{"formula": "rhombohedral copper chromium disulfide (CuCrS2)", "sg": "R3m", "xc": "DFT (r2SCAN)", "theoretical direct band gap [eV]": 1.26, "measured": "CuCrS2 (R3m): smallest direct gap = 1.21 eV (nanostructure, UV-vis-NIR absorption)"}